## cubic VLiK<sub>2</sub>Cl<sub>6</sub> in Fm-3m, #225
r2SCAN+rVV10 results
volume per atom: 23.1 Å3/atom

## monoclinic Zn<sub>3</sub>Ni<sub>2</sub> in P2<sub>1</sub>/m, #11
DFT-r2SCAN results
volume per atom: 12.0 Å3/atom

## rhombohedral Tl<sub>3</sub>SeO<sub>3</sub>F in R3m, #160
r2SCAN+rVV10 results
volume per atom: 20.2 Å3/atom

## orthorhombic La<sub>2</sub>SrO<sub>4</sub> in Pnma, #62
DFT-r2SCAN results
volume per atom: 16.7 Å3/atom

## monoclinic GaCsTe<sub>2</sub> in C2/c, #15
r2SCAN+rVV10 results
volume per atom: 39.6 Å3/atom

## Ba2Zn2As2O in P-4m2
DFT-r2SCAN results
volume per atom: 23.6 Å3/atom

## hexagonal Al<sub>2</sub>Ir<sub>3</sub>La in P6/mmm, #191
DFT-r2SCAN results
volume per atom: 17.5 Å3/atom

## cubic AlNa<sub>3</sub>F<sub>6</sub> in Pa-3, #205, non-spin-polarized
r2SCAN+rVV10 results
volume per atom: 13.6 Å3/atom
observed: AlNa3F6 (P21/c): volume = 11.75 Å³/atom (diffraction)

## La3ScN4 in Cmmm
DFT-r2SCAN results
volume per atom: 16.8 Å3/atom

## cubic AlCuO<sub>2</sub> in Fd-3m, #227
DFT-r2SCAN results
volume per atom: 9.1 Å3/atom
observed: AlCuO2 (R-3m): volume = 10.04 Å³/atom (diffraction)

## trigonal BeSb<sub>2</sub> in P-3m1, #164
r2SCAN+rVV10 results
volume per atom: 25.8 Å3/atom

## orthorhombic BeSc<sub>3</sub>C<sub>4</sub> in Immm, #71
DFT-PBEsol results
volume per atom: 10.7 Å3/atom

## hexagonal Au<sub>2</sub>LaNaSb<sub>2</sub> in P-6m2, #187
r2SCAN+rVV10 results
volume per atom: 26.7 Å3/atom

## LuCuGe in P63mc
DFT-r2SCAN results
volume per atom: 17.6 Å3/atom

## tetragonal TiBaLi<sub>2</sub>O<sub>4</sub> in I-42m, #121
DFT-r2SCAN results
volume per atom: 13.3 Å3/atom

## MgIn2S4 in P-3m1
DFT-r2SCAN results
volume per atom: 24.4 Å3/atom
observed: MgIn2S4 (Fd-3m): volume = 21.80 Å³/atom (diffraction)

## LiBeBr3 in C2221
r2SCAN+rVV10 results
volume per atom: 25.0 Å3/atom

## tetragonal NbTiSr<sub>2</sub>O<sub>6</sub> in I4/m, #87
DFT-r2SCAN results
volume per atom: 12.5 Å3/atom

## Nb5Sb2Te2 in C2/m
DFT-r2SCAN results
volume per atom: 21.9 Å3/atom

## CeCd(PO4)2 in I-4m2
r2SCAN+rVV10 results
volume per atom: 12.1 Å3/atom

## hexagonal Ca<sub>6</sub>La<sub>6</sub>O<sub>27</sub>B<sub>8</sub> in P-62m, #189
DFT-r2SCAN results
volume per atom: 12.4 Å3/atom

## tetragonal Au<sub>3</sub>V<sub>8</sub>Li<sub>2</sub>H<sub>7</sub> in I-4m2, #119
DFT-r2SCAN results
volume per atom: 10.4 Å3/atom

## tetragonal SnRh<sub>2</sub>Dy in I4/mmm, #139
DFT-r2SCAN results
volume per atom: 17.9 Å3/atom

## Re4Al11 in P-1
r2SCAN+rVV10 results
volume per atom: 15.0 Å3/atom

## orthorhombic AlKBr<sub>4</sub> in P2<sub>1</sub>2<sub>1</sub>2<sub>1</sub>, #19
DFT-r2SCAN results
volume per atom: 36.5 Å3/atom

## monoclinic NiLi<sub>2</sub>P<sub>2</sub> in P2<sub>1</sub>/c, #14
DFT-r2SCAN results
volume per atom: 13.5 Å3/atom

## triclinic TaI<sub>2</sub>BrF<sub>6</sub> in P1, #1
r2SCAN+D4 results
volume per atom: 23.3 Å3/atom

## MgGaBr3 in R-3
vdW-DF3-opt2 results
volume per atom: 29.4 Å3/atom

## tetragonal TiSi<sub>11</sub>N<sub>16</sub> in P-4, #81
DFT-r2SCAN results
volume per atom: 9.8 Å3/atom

## tetragonal Re<sub>2</sub>Ti in I4/mmm, #139
DFT-r2SCAN results
volume per atom: 14.9 Å3/atom

## KBaP in F-43m
DFT-r2SCAN results
volume per atom: 37.1 Å3/atom

## KNaBe2Sb2 in P-6m2
DFT-r2SCAN results
volume per atom: 25.7 Å3/atom